Simulation summary

Formula & Space group & System & Functional & Remark & Highest zone-center phonon frequency [cm⁻¹] & experiment \\
\hline
Te & P3_121, no. 152 & at 2 GPa & DFT (PBEsol) & without LO-TO splitting & 127 & Te (P3221) at ambient pressure: highest zone-centre phonon 142 cm⁻¹ (Raman) \\
Al3 As3 Ga1 P1 & Cm, no. 8 & -1.5% biaxial strain in the (010) plane & DFT (PBEsol) & without LO-TO splitting & 427 & - \\
Ti4IrRh & P4/mmm & - & hybrid DFT (HSE06) & without LO-TO splitting & 381 & - \\
Mg2 Pb1 Se4 Sn1 & P2/m, no. 10 & - & DFT (PBEsol) & without LO-TO splitting & 224 & - \\